At the DFT (PBEsol) level, ordered Ge1.5Si0.5C in P6_3/mmc (remark: without LO-TO splitting) shows a top zone-centre optical mode of 377 cm^-1.

According to PBE+D3(BJ), ordered In0.75Ga0.25Se0.75S0.25 in P3m1 ((0001) biaxial strain, ε = -4.5%) (remark: without LO-TO splitting) has a top zone-centre optical mode of 302 cm^-1.

According to vdW-DF2, t-tellurium ((0001) biaxial strain, ε = -2.25%) (remark: doubtful: it relaxed to a cell whose proportions differ from the given one's by over 8%; without LO-TO splitting) has a top zone-centre optical mode of 127 cm^-1. Experimentally, unstrained Te (P3221) has a highest zone-centre phonon of 142 cm⁻¹ (Raman).

According to DFT-LDA, ordered FeS0.5Se0.5 in P4mm (remark: doubtful; without LO-TO splitting) has a top zone-centre optical mode of 438 cm^-1.

At the DFT (PBEsol) level, NaZn2 in Fd-3m (at 2.5 GPa) (remark: without LO-TO splitting) shows a top zone-centre optical mode of 221 cm^-1.

At the PET-OMat-S (machine-learned potential) level, Cs4PdNiSb4 in C2/m (remark: without LO-TO splitting) shows a top zone-centre optical mode of 264 cm^-1.

At the GFN1-xTB (tight binding) level, ordered Sn0.25Ge0.75 in P6_3mc ((0001)-plane biaxial strain: +1%, cell clamped out of plane) (remark: without LO-TO splitting) shows a top zone-centre optical mode of 233 cm^-1.

According to DFT (PBE), In3GaSb4 in P-43m (remark: doubtful; without LO-TO splitting) has a top zone-centre optical mode of 179 cm^-1.